crystal	space group	theory	calculated band gap [eV]	experiment
α-silicon nitride	-	GW (G0W0 from r2SCAN)	6.5	optical gap = 5.6 eV (powder, diffuse reflectance edge)
RhPdZnGa	P4mm, no. 99	HSE06	0.0	-